Computed values

Crystal & Symmetry & Case & Functional & Remark & Magnetic moment [μB/atom] & expt. \\
\hline
rutile NiF2 & P42/mnm, #136 & - & LDA & - & 0.00 & - \\
SrRuFeO6 & P-31c, #163 & -1.5% (0001) biaxial strain & M05 & doubtful & 0.00 & - \\
PdCo2PtGe2 & Amm2, #38 & pressure: 4.5 GPa & HSE06 & - & 0.00 & - \\
NbMn3Te4 & P-43m, #215 & - & LDA & - & 1.43 & - \\
HfFe2Al & Fm-3m, #225 & - & HSE06 & - & 0.24 & - \\
B20 CrGe & - & -1.5% strain applied along the [111] axis & HSE06 & - & 1.00 & - \\
CoPt2Pd2 & I4/mmm & at 10 GPa & v2-sregTM & - & 0.60 & - \\
Ce2CuRuSi2 & P-4m2, #115 & - & PBEsol+SOC & doubtful: the run may have ended in a false, metastable or unconverged electronic or spin state & 0.22 & - \\
Sc4CoZnAlGa & R3m, #160 & - & MVS & - & 0.08 & - \\
L21 TaCo2Al & - & +2% (110) biaxial strain, out-of-plane dimension fixed & PBEsol & - & 0.49 & unstrained TaCo2Al (Fm-3m): saturation moment per atom = 0.375 μB \\
Ti3MoCo2 & P-3m1, #164 & - & r2SCAN & - & 0.08 & - \\
AgMnO2 & P-1, #2 & - & r2SCAN & - & 0.00 & - \\
CsUZrTe5 & Pmma & +0.75% shear strain between [001] and [010] & r2SCAN & doubtful & 0.26 & - \\
SrCoPdO6 & P-31m, #162 & +2% strain applied along the [0001] axis & WC & doubtful: a missing or small moment may come from starting with too little spin, or none & 0.22 & - \\
Mn2CrGeS6 & R3, #146 & +4.5% strain applied along the [0001] axis & optB88-vdW & - & 0.60 & - \\
full-Heusler MnCo2Ge & - & +2% (111) biaxial strain & PBEsol & - & 1.25 & unstrained MnCo2Ge (Fm-3m): saturation moment per atom = 1.27 μB (magnetisation measurement) \\
Co21B6Sn2 & Fm-3m & - & MGGAC & - & 1.01 & saturation moment per atom = 0.514 μB (tau (Cr23C6 type), per Co atom, extrapolated to 0 K and infinite field) \\
MoNi2Cu & I4/mmm, #139 & cell parameters taken from MoPd2Cu & PBEsol & - & 0.00 & - \\
NbCo4Pt & F-43m, #216 & +3% (001) biaxial strain, out-of-plane dimension fixed & GAM & - & 1.10 & - \\
Pt2Ni & Cmcm & on the lattice of Ir2Ni & AM05 & - & 0.37 & - \\
CoMn & P3m1, #156 & +1.2% (10-10) biaxial strain & PBEsol & - & 0.63 & - \\
CoPtPdCu & F-43m & - & HSE06 & - & 0.65 & - \\
Mn3AsCl2Br & Pm, #6 & -1.5% (010) biaxial strain, out-of-plane dimension fixed & HSE06 & - & 2.14 & - \\
VSn2 & P6422, #181 & - & PBEsol & - & 0.14 & - \\
Mn3Co4Pt & P-4m2, #115 & - & r2SCAN & doubtful & 0.77 & - \\
Mn4Rh4CuIr3Si4 & P-43m, #215 & - & SCAN+rVV10 & - & 1.17 & - \\
YMn2Co2 & I4/mmm, #139 & +0.5% (110) biaxial strain & PBEsol & doubtful & 0.00 & - \\
V2Sn3S6Se4 & P3m1 & +3% uniaxial strain along [11-20] & rev-vdW-DF2 & - & 0.14 & - \\
H4FeO2Br2 & C2/m, #12 & parallel magnetic moments & WC & - & 0.44 & - \\
Cr2Ga2Se5 & P-3m1 & - & rVV10 & - & 0.85 & - \\
MnTaSe3 & P21/m & at 4 GPa & HSEsol & - & 0.00 & - \\
MoPt3 & Pm-3m, #221 & +0.75% (001) biaxial strain & AM05 & - & 0.37 & - \\